Calculations on BaCuO2 (barium cuprate) (Cmmm) with SevenNet-l3i5 (machine-learned potential) yield an atomic volume of 15.9 A^3/atom.
Calculations on CsMg4SbAs2 (P4/mmm) with DFT-r2SCAN yield an atomic volume of 28.9 A^3/atom.
With PET-MAD-S 1.6 (machine-learned potential), we obtain for SeO3 (selenium(VI) oxide) (R-3c) an atomic volume of 9.4 A^3/atom. Experiment gives SeO3 (P-421c) a volume of 15.32 Å³/atom (diffraction).
With r2SCAN+D3(BJ)-ATM+SOC, we obtain for IrInS4 (P2/m) an atomic volume of 19.2 A^3/atom.
Calculations on ordered ZrHf1.25Ti0.75V (I4mm) with DFT-PBEsol yield an atomic volume of 18.5 A^3/atom.
Calculations on Sc2MnVO6 (R3) with DFT-r2SCAN yield an atomic volume of 10.9 A^3/atom.
Calculations on Mn3ZnC2 (P6_3/mmc) (spins alternating (11-20) planes) with DFT-HSE06 yield an atomic volume of 11.4 A^3/atom.
Calculations on CsK2Ag3C6 (C2/m) with MACE-MPA-0 (machine-learned potential) yield an atomic volume of 26.8 A^3/atom.
Calculations on AlFe2Si (Fm-3m) with DFT-r2SCAN yield an atomic volume of 10.8 A^3/atom.
Calculations on TiSi4C5 (R3m) (-1% uniaxial strain along [1-100]) with DFT-r2SCAN yield an atomic volume of 10.8 A^3/atom.
With DFT-PBEsol, we obtain for Ga3B5N6Sb2 (Pm) (at 7.5 GPa) an atomic volume of 11.3 A^3/atom.
Calculations on Zr2VN3 (Immm) (+1% uniaxial strain along [100]) with DFT-PBEsol yield an atomic volume of 10.9 A^3/atom.
Calculations on Ru2FeNiAl4 (P4mm) with PET-OMat-S (machine-learned potential) yield an atomic volume of 12.8 A^3/atom.
Calculations on Mg4Sn3S7 (Imm2) (at 1 GPa) with DFT-PBEsol yield an atomic volume of 20.1 A^3/atom.
With r2SCAN+D3(BJ), we obtain for CH3GeNO (Pnma) (at 6 GPa) an atomic volume of 9.6 A^3/atom.
With DFT-PBEsol, we obtain for TaTiIr10 (Pmmm) (-1% biaxial strain in the (001) plane) an atomic volume of 14.1 A^3/atom.
With DFT-r2SCAN, we obtain for NbCo2Ag (P4/mmm) (P4/mmm order with 67% unlike pairs) an atomic volume of 13.4 A^3/atom.
Calculations on In3GeN (Pm-3m) (at 12 GPa) with DFT-HSE06 yield an atomic volume of 17.9 A^3/atom.
Calculations on MnNi3Cu3 (I4mm) with MACE-MPA-0 (machine-learned potential) yield an atomic volume of 11.8 A^3/atom.
Calculations on TaTi2Se6 (C2/m) with HSE06+D3(BJ) yield an atomic volume of 20.8 A^3/atom.
Calculations on AsCl3 (butter of arsenic) (R-3) (at 2 GPa) with rev-vdW-DF2 yield an atomic volume of 24.4 A^3/atom.
With DFT-r2SCAN, we obtain for K2TeBrCl5 (I4mm) (+1.2% uniaxial strain along [100]) an atomic volume of 30.4 A^3/atom.
Calculations on In2Ga3N2Sb3 (R3m) with DFT-PBEsol yield an atomic volume of 23.0 A^3/atom.
Calculations on Cu3Mo13 (Amm2) with DFT-HSE06 yield an atomic volume of 14.9 A^3/atom.